DFT results

Q: What does HISS give for the (100) face of La2Y2Ge2O [I4/mmm] (11.3 Å film)?
A: The WF is 3.1 eV.

Task: estimate the DFT-PBEsol result for the (10-11) face of intermetallic La4Zn2In [R-3m] (8.9 Å film).
Answer: WF 2.9 eV

Q: What does AM05 give for the (100) surface of Pt4Ni3Sn [I4/mmm] (9.7 Å film)?
A: The WF is 4.9 eV.

Task: estimate the rev-vdW-DF2 result for a sheet of AgSbGa2S5 [P3m1] (1 layer) (remark: doubtful).
Answer: WF 4.2 eV

Q: What does vdW-DF3-opt2 give for a (100)-oriented film of intermetallic BaCaZn (about 14 Å thick (on the ordered crystal's own axes), with Cd for the outermost Ca)?
A: The WF is 3.0 eV.

Task: estimate the BEEF-vdW result for the (10-10) face of intermetallic WNi2 [P6/mmm] (3.5 Å film).
Answer: WF 5.0 eV

Task: estimate the DFT (r2SCAN) result for the (100) face of indium telluride (In2Te) [Cmcm] (8.7 Å film).
Answer: WF 4.2 eV

Q: What does DFT-PBEsol give for the (110) surface of K2CuO2 [I4/mmm] (10.9 Å film)?
A: The WF is 3.7 eV.

Task: estimate the TM result for a (100)-oriented film of intermetallic SrScIn (about 7 Å thick (on the ordered crystal's own axes)).
Answer: WF 3.3 eV

Q: What does r²SCAN+SOC give for the (001) face of platinum bismuth selenide (PtBiSe) [P213] (12.9 Å film)?
A: The WF is 4.5 eV.

Task: estimate the DFT (r2SCAN) result for the (100) face of intermetallic ZrAuCu [I4mm] (6.8 Å film).
Answer: WF 3.8 eV

Task: estimate the DFT-PBEsol result for a (100)-oriented film of intermetallic BaIn3Bi (about 7 Å thick, with Al for the outermost In).
Answer: WF 3.4 eV

Q: What does DFT (r2SCAN) give for the (010) face of CoAsS [Pmn21] (9.1 Å film)?
A: The WF is 4.6 eV.

Q: What does DFT (LDA) give for the (11-20) face of Ti4SiC2As [P-6m2] (7.7 Å film)?
A: The WF is 3.8 eV.

Q: What does r²SCAN+SOC give for the (110) face of intermetallic Mg3IrAu2 [P4/mmm] (4.4 Å film)?
A: The WF is 3.7 eV.

Task: estimate the r²SCAN+D3(BJ) result for the (010) face of intermetallic Sc6ZnAl5 [Cmmm] (14.2 Å film).
Answer: WF 3.7 eV

Q: What does DFT-PBEsol give for the (11-20) face of intermetallic AuGa [P63/mmc] (9.6 Å film)?
A: The WF is 4.5 eV.

Q: What does hybrid DFT (HSE06) give for the (10-10) face of intermetallic Ca2Mg3Zn [P63/mmc] (5.3 Å film)?
A: The WF is 3.1 eV.

Task: estimate the hybrid DFT (HSE06) result for the (100) face of intermetallic CaPd2In7 [I4/mmm] (4.6 Å film).
Answer: WF 3.9 eV

Task: estimate the DFT (r2SCAN) result for the (100) surface of MnFeSn4 [I422] (9.7 Å film) (remark: doubtful).
Answer: WF 4.4 eV

Task: estimate the BLYP result for the (010) face of Ba2N2F [C2/c] (4.1 Å film).
Answer: WF 0.3 eV

Task: estimate the DFT (r2SCAN) result for the (100) face of intermetallic SrRhNiGa2 [I-4m2] (6.2 Å film).
Answer: WF 3.6 eV

Q: What does SG4 give for the (010) face of intermetallic La2PtGa [P21/m] (8.6 Å film)?
A: The WF is 3.0 eV.

Task: estimate the SG4 result for the (10-10) surface of ScAu5 [P-62m] (4.3 Å film).
Answer: WF 4.8 eV

Task: estimate the hybrid DFT (HSE06) result for the (100) face of intermetallic TiCoPtGa [I-4m2] (5.8 Å film).
Answer: WF 4.2 eV

Task: estimate the DFT-PBEsol result for the (101) face of iron aluminum silicide (Fe5AlSi4) [P4/mmm] (10.8 Å film).
Answer: WF 4.5 eV

Task: estimate the r²SCAN+SOC result for the (11-20) face of intermetallic Ca4La [R-3m] (3.8 Å film).
Answer: WF 2.9 eV

Q: What does DFT (r2SCAN) give for a (100)-oriented film of intermetallic HfAu4Ga (about 7 Å thick ({110} on the underlying tetragonal axes), with Ag for the outermost Au)?
A: The WF is 4.6 eV.

As measured, Fe (Im-3m) has a work function of 4.67 eV ((001) face).
Task: estimate the r²SCAN+rVV10 result for the (001) face of A15 Fe [Pm-3n] (5.0 Å film).
Answer: WF 3.9 eV

Task: estimate the DFT-PBEsol result for a (100)-oriented film of intermetallic WMo (about 8 Å thick, with Ta for the outermost Mo).
Answer: WF 4.2 eV

Q: What does hybrid DFT (HSE06) give for the (11-20) surface of Co2NiCu [R3m] (7.4 Å film)?
A: The WF is 4.2 eV.

Q: What does DFT-PBEsol give for the (100) face of intermetallic TiCo2Al [Imm2] (7.7 Å film)?
A: The WF is 4.2 eV.